GGA-PBEsol gives TiTaSi₄ in C2/m a shortest distance from Ti to its first shell of neighbours of 2.569 Å and a longest distance from Ti to its first shell of neighbours of 2.830 Å.
GGA-PBE predicts that Cd₂SSe in P3m1 (-2.4% biaxial strain in the (0001) plane) has a lowest optical phonon at the zone centre (negative if imaginary) of 38.00 cm⁻¹.
Measurements on unstrained SiO2 (low quartz (α quartz), P3121) find a = 4.913, c = 5.405 Å. Measurements on unstrained SiO2 (α-quartz (low quartz), P3121) find a density of 2.65 g/cm³. GGA-PBEsol gives alpha-quartz SiO2 in P3221 (+1% uniaxial strain along [11-20]) a lattice constant a of 4.967 Å, a lattice constant c of 5.449 Å, a density of 2.557 g/cm³, a mean distance to the nearest neighbour of 1.621 Å, a shortest distance from Si to its first shell of neighbours of 1.621 Å and a longest distance from Si to its first shell of neighbours of 1.625 Å.
WC predicts that MnFePd2 in P4/mmm (on the lattice of MnFeNi2) has a calculated band gap of 0.00 eV.
GFN1-xTB (tight binding) gives SnGe3 in P-4m2 a volume of 26.1 Å³ per atom.
DFT-LDA gives B₂NP in P3m1 (-1% biaxial strain in the (11-20) plane) a volume of 8.4 Å³ per atom.
DFT-LDA predicts that L12 ScIr₃ has a bulk modulus of 292 GPa.
GGA-PBEsol gives Mg₃CTe in Pm-3m (+1.6% biaxial strain in the (001) plane, other dimensions held) a calculated band gap of 0.69 eV.
PBE+D3(BJ) gives TaWS₂Se₂ in P3m1 (-1.2% biaxial strain in the (0001) plane) a calculated band gap of 0.00 eV.
SCAN predicts that CaSnO2 in P4mm has a calculated smallest direct gap of 2.036 eV.
GGA-PBE gives TaWMo₂Si₈ in I-4m2 (+3% biaxial strain in the (001) plane) a calculated band gap of 0.00 eV.
In experiments on SiC (P3m1), a = 3.08, c = 47.85 Å (19H). In experiments on SiC (6H, P63mc), the density is 3.21 g/cm³ (calculated from cell, X-ray). r²SCAN predicts that 19H-carborundum has a lattice constant a of 3.077 Å, a lattice constant c of 47.87 Å, a density of 3.223 g/cm³ and a mean distance to the nearest neighbour of 1.884 Å.
revTPSS predicts that CdHgTe₂ in P-6m2 (at 2 GPa) has a mean Fermi velocity of 3.371 10⁵ m/s.
RPBE gives K₂Ca₂Cl₅Br in Cmmm a mean electron mass of 0.47 electron masses.
PBE+D3(BJ) predicts that gold dioxide (AuO₂) in Cmcm has an energy of formation of 0.24 eV per atom.
When SrTiO3 (Pm-3m) is measured, the electron mass is 1.8 mₑ (roughly, a density-of-states mass, at light doping, below 9 K, from the electronic specific heat, on Nb-doped single crystals). revPBE predicts that SrTiO3 in P4mm (+1.6% biaxial strain in the (001) plane) has a mean electron mass of 0.65 electron masses.
HSE06@PBE gives Cs₂LuAgI₆ in Fm-3m (+0.75% shear strain between [110] and [001]) a calculated smallest direct gap of 3.239 eV.
In experiments on LaAlGe (I41md), a = 4.336, c = 14.828 Å (diffraction). DFT-LDA predicts that LaAlGe in I41md has a density of 5.919 g/cm³, a mean distance to the nearest neighbour of 2.705 Å, a lattice constant a of 4.278 Å, a lattice constant c of 14.62 Å and a mean distance from the La site to its 12 nearest neighbours of 3.255 Å.
Experiment gives Cu3Al (bcc, Im-3m) a Young's modulus of 81.4 GPa (polycrystal, 873 K). MACE-MPA-0 (machine-learned potential) gives beta1-Cu₃Al a shear modulus (Hill average) of 37.94 GPa, a Young's modulus (Hill average) of 103.9 GPa, an elastic constant C11 of 137.4 GPa, an elastic constant C12 of 130.5 GPa, an elastic constant C44 of 110.3 GPa and a Poisson's ratio (Hill average) of 0.370.
GGA-PBEsol gives KNaMgF4 in I4mm (-3.6% biaxial strain in the (001) plane) a mean electron mass of 0.57 electron masses.
GGA-PBEsol gives AuAg₃In in R3m an energy of formation of 0.02 eV per atom.
PET-OMAD-S (machine-learned potential) predicts that Y2GaSn2Sb in Amm2 (remark: without LO-TO splitting) has a top optical phonon of 186 cm⁻¹.
PBE+D4 gives BAl₃Sb₂As₂ in Amm2 an elastic Debye temperature of 352.4 K.
DFT-LDA predicts that IrRh₂NiAl₄ in Pmm2 has a density of states within about 0.2 eV of the Fermi level of 0.415 states/eV per atom.